Simulation summary

When Ba2Pd7Hg3O14 (C2/m) (+1.2% uniaxial strain along [001]) is calculated with DFT (PBE), the lattice constant a is 10.72 Å, the lattice constant b is 6.389 Å, the lattice constant c is 11.11 Å, the density is 8.058 g/cm³, the mean distance to the nearest neighbour is 2.095 Å and the shortest distance from Hg to its first shell of neighbours is 2.052 Å. We ran DFT (r2SCAN) on HfNb7C2N6 (Pmm2) (-2.4% biaxial strain in the (100) plane) and found that its lattice constant a is 4.453 Å, its lattice constant b is 4.312 Å, its lattice constant c is 8.802 Å, its density is 9.207 g/cm³, its mean distance to the nearest neighbour is 2.161 Å and its shortest distance from Nb to its first shell of neighbours is 2.156 Å. We ran DFT (PBEsol) on TiSi₅C₆ (P3m1) (-1% [112̄0] uniaxial strain) and found that its lattice constant a is 3.110 Å, its lattice constant c is 15.47 Å, its density is 3.357 g/cm³, its mean distance to the nearest neighbour is 1.896 Å, its shortest distance from Ti to its first shell of neighbours is 1.974 Å and its longest distance from Ti to its first shell of neighbours is 2.060 Å. When ZrLi₄S₃O (Cmc2₁) (-1.6% [100] uniaxial strain) is calculated with DFT (PBE), the lattice constant a is 9.619 Å, the lattice constant b is 8.837 Å, the lattice constant c is 7.452 Å, the density is 2.424 g/cm³, the mean distance to the nearest neighbour is 2.154 Å and the shortest distance from O to its first shell of neighbours is 1.973 Å. We ran PBE+D3(BJ) on MoWSe₂Te₂ (P3m1) (-0.8% [11̄00] uniaxial strain) and found that its lattice constant a is 3.368 Å, its lattice constant c is 13.28 Å, its density is 8.783 g/cm³, its mean distance to the nearest neighbour is 2.594 Å, its shortest distance from Te to its first shell of neighbours is 2.703 Å and its longest distance from Te to its first shell of neighbours is 2.716 Å. When wurtzite boron nitride (-1.6% [112̄0] uniaxial strain) is calculated with DFT (PBE), the lattice constant a is 2.548 Å, the lattice constant c is 4.228 Å, the density is 3.499 g/cm³, the mean distance to the nearest neighbour is 1.553 Å, the shortest distance from N to its first shell of neighbours is 1.553 Å and the longest distance from N to its first shell of neighbours is 1.583 Å. Experimentally, unstrained BN (w-BN, wurtzite-like, P63mc) has a density of 3.49 g/cm³. Experimentally, unstrained BN (wurtzite, P63mc) has a = 2.55 Å (300 K). When AlGa₃N₂P₂ (P3m1) is calculated with DFT (PBEsol), the lattice constant a is 3.480 Å, the lattice constant c is 11.64 Å, the density is 4.433 g/cm³ and the mean distance to the nearest neighbour is 2.061 Å. When CrNaP₂S₇ (C2) ((001) plane strained biaxially by -1.2%) is calculated with DFT (PBE), the lattice constant a is 8.542 Å, the lattice constant b is 9.638 Å, the lattice constant c is 6.718 Å, the density is 2.227 g/cm³, the mean distance to the nearest neighbour is 2.168 Å and the shortest distance from P to its first shell of neighbours is 2.028 Å. We ran DFT (r2SCAN) on PaYO₄ (I4₁/amd) and found that its lattice constant a is 5.367 Å, its lattice constant c is 10.71 Å, its density is 8.263 g/cm³, its mean distance to the nearest neighbour is 2.302 Å, its shortest distance from Pa to its first shell of neighbours is 2.291 Å and its longest distance from Pa to its first shell of neighbours is 2.291 Å. When 3R-silver indium oxide ((0001) plane strained biaxially by +1%) is calculated with DFT (PBEsol), the lattice constant a is 3.312 Å, the lattice constant c is 18.71 Å, the density is 7.139 g/cm³, the mean distance to the nearest neighbour is 2.092 Å, the shortest distance from O to its first shell of neighbours is 2.061 Å and the longest distance from O to its first shell of neighbours is 2.185 Å. When unstrained AgInO2 (3-layer polytype, R-3m) is measured, a = 3.276, c = 18.875 Å (powder X-ray diffraction). When SnTi₂PbO₆ (P4/mmm) is calculated with DFT (PBEsol), the lattice constant a is 5.532 Å, the lattice constant c is 3.911 Å, the density is 7.181 g/cm³ and the mean distance to the nearest neighbour is 2.117 Å. When stannic selenide (Ibam) (+0.5% [100] uniaxial strain) is calculated with r²SCAN+D3(BJ), the lattice constant a is 6.402 Å, the lattice constant b is 9.270 Å, the lattice constant c is 6.655 Å, the density is 4.653 g/cm³, the mean distance to the nearest neighbour is 2.553 Å and the shortest distance from Se to its first shell of neighbours is 2.553 Å. Experiment gives unstrained SnSe2 (trigonal, P-3m1) a density of 6.01 g/cm³. When SnMg₂GeO₆ (R3) (-0.8% [11̄00] uniaxial strain) is calculated with DFT (PBEsol), the lattice constant a is 5.104 Å, the lattice constant c is 13.87 Å, the density is 5.317 g/cm³, the mean distance to the nearest neighbour is 1.954 Å, the shortest distance from Ge to its first shell of neighbours is 1.875 Å and the longest distance from Ge to its first shell of neighbours is 1.982 Å. We ran PBE+U on Ni₄Mn₃SrO₁₂ (Im3̄) and found that its lattice constant a is 7.413 Å. When WNb₂Ta₂C₅ (R3̄m) ((0001) plane strained biaxially by +2%) is calculated with DFT (PBEsol), the lattice constant a is 3.192 Å, the lattice constant c is 37.67 Å, the density is 11.87 g/cm³, the mean distance to the nearest neighbour is 2.221 Å, the shortest distance from Nb to its first shell of neighbours is 2.231 Å and the longest distance from Nb to its first shell of neighbours is 2.257 Å. We ran DFT (PBE) on PbSiGe2 (P3m1) (-0.75% biaxial strain in the (0001) plane) and found that its lattice constant a is 4.167 Å, its lattice constant c is 7.119 Å, its density is 5.902 g/cm³, its mean distance to the nearest neighbour is 2.510 Å, its shortest distance from Pb to its first shell of neighbours is 2.682 Å and its longest distance from Pb to its first shell of neighbours is 2.786 Å. We ran DFT (PBE) on Cu₂AgNi (P4mm) and found that its lattice constant a is 2.734 Å, its lattice constant c is 7.030 Å, its density is 9.279 g/cm³ and its mean distance to the nearest neighbour is 2.545 Å. We ran DFT (PBEsol) on Ti₂CaBaO₆ (Imm2) ((100) plane strained biaxially by +2%) and found that its lattice constant a is 5.511 Å, its lattice constant b is 7.958 Å, its lattice constant c is 5.761 Å, its density is 4.852 g/cm³, its mean distance to the nearest neighbour is 2.016 Å and its shortest distance from O to its first shell of neighbours is 1.845 Å. We ran DFT (PBE) on Al₂GaInN₄ (P4̄2m) (pressurized to 7.5 GPa) and found that its lattice constant a is 4.537 Å, its lattice constant c is 4.528 Å, its density is 5.247 g/cm³, its mean distance to the nearest neighbour is 1.934 Å, its shortest distance from In to its first shell of neighbours is 2.103 Å and its longest distance from In to its first shell of neighbours is 2.103 Å. We ran DFT (PBEsol) on NbTa₂Ge₆ (C222) and found that its lattice constant a is 4.941 Å, its lattice constant b is 8.560 Å, its lattice constant c is 6.739 Å, its density is 10.38 g/cm³ and its mean distance to the nearest neighbour is 2.654 Å. When 27R-carborundum (R3m) (+1.6% [112̄0] uniaxial strain) is calculated with DFT (PBEsol), the lattice constant a is 3.082 Å, the lattice constant c is 67.89 Å, the density is 3.188 g/cm³, the mean distance to the nearest neighbour is 1.886 Å, the shortest distance from C to its first shell of neighbours is 1.885 Å and the longest distance from C to its first shell of neighbours is 1.899 Å. In the lab, unstrained SiC (27R, R3m) shows a = 3.073, c = 67.86 Å and a density of 3.21 g/cm³. When ZrHf₄N₅ (I4/mmm) is calculated with DFT (r2SCAN), the lattice constant a is 3.198 Å, the lattice constant c is 22.68 Å, the density is 12.53 g/cm³ and the mean distance to the nearest neighbour is 2.251 Å. When Al₂NiTa (I4̄m2) (-3% [001] uniaxial strain) is calculated with DFT (PBE), the lattice constant a is 3.847 Å, the lattice constant c is 7.922 Å, the density is 8.315 g/cm³, the mean distance to the nearest neighbour is 2.721 Å, the shortest distance from Ta to its first shell of neighbours is 2.721 Å and the longest distance from Ta to its first shell of neighbours is 2.761 Å. We ran DFT (PBEsol) on TiMgGeO₅ (Amm2) ((010) plane strained biaxially by -1.2%) and found that its lattice constant a is 9.763 Å, its lattice constant b is 3.719 Å, its lattice constant c is 9.614 Å, its density is 4.277 g/cm³, its mean distance to the nearest neighbour is 1.877 Å and its shortest distance from Mg to its first shell of neighbours is 1.941 Å.